{"compound": "SrZrO3", "space_group": "No. 62", "system": "(001) slab, 8.6 Å thick", "method": "TPSS", "electron affinity [eV]": 2.04}
{"compound": "β-SnF2", "space_group": "No. 19", "system": "(001) slab, 12.4 Å thick", "method": "DFT-PBE", "electron affinity [eV]": 1.92}
{"compound": "ScInN2", "space_group": "No. 123", "system": "(110) slab, 4.6 Å thick", "method": "r2SCAN+D3(BJ)-ATM", "electron affinity [eV]": 3.55}
{"compound": "Bi2O3", "space_group": "P-421c", "system": "(001) surface, 5.5 Å film", "method": "r2SCAN+rVV10", "electron affinity [eV]": 3.90}
{"compound": "Bi2PCl2I", "space_group": "No. 31", "system": "ultrathin sheet, 2-layer-thick film", "method": "PBE+D3(BJ)", "electron affinity [eV]": 4.00}
{"compound": "theta-Al2O3", "space_group": "C2/m", "system": "(100) surface, 11.5 Å film", "experiment": "Al2O3 (amorphous): electron affinity 3 eV", "method": "r2SCAN+D4", "electron affinity [eV]": 2.06}
{"compound": "ferroelectric LiTaO3", "space_group": "R3c", "system": "(11-20) surface, 7.7 Å film", "method": "HSE06@PBE", "electron affinity [eV]": 3.25}
{"compound": "ScYN2", "system": "thin film exposing the (11-20) face, thickness ≈ 8 Å, Bi substituted for the outermost Sc", "method": "DFT (r2SCAN)", "electron affinity [eV]": 1.54}
{"compound": "GaSe", "system": "neutral Va_Se in a sheet, 64 atoms per supercell", "method": "DFT (LDA)", "electron affinity [eV]": 4.59}
{"compound": "CdI2-type PtSe2", "system": "ultrathin sheet, 2-layer-thick film", "method": "PBE+D3(BJ)", "electron affinity [eV]": 4.57}
{"compound": "BiSeI", "space_group": "No. 62", "system": "(010) slab, 4.2 Å thick", "experiment": "BiSeI (Pnma): electron affinity 4.1 eV (film, UPS ionisation energy minus the measured optical gap)", "method": "DFT-PBEsol", "electron affinity [eV]": 4.20}
{"compound": "3R-MoS2", "space_group": "No. 160", "system": "ultrathin sheet, 3-layer-thick film", "experiment": "MoS2 (P63/mmc): electron affinity 4 eV", "method": "DFT (LDA)", "remark": "doubtful", "electron affinity [eV]": 4.45}
{"compound": "baddeleyite-type TiO2", "space_group": "No. 14", "system": "(010) slab, 4.9 Å thick", "experiment": "TiO2 (phase not stated): electron affinity 4.2 eV (approximate, solar cell photoanode)", "method": "DFT-PBEsol", "electron affinity [eV]": 3.81}
{"compound": "SiGe", "space_group": "No. 156", "system": "(11-20) slab, 7.9 Å slab, dangling bonds saturated with H", "method": "DFT-PBE", "electron affinity [eV]": 3.38}
{"compound": "InAl2AsSb2", "space_group": "No. 156", "system": "(11-20) slab, 4.4 Å thick", "method": "WC", "electron affinity [eV]": 3.75}
{"compound": "Ga2TeSe", "space_group": "No. 164", "system": "ultrathin sheet, 4-layer-thick film", "method": "DFT (LDA)", "electron affinity [eV]": 4.11}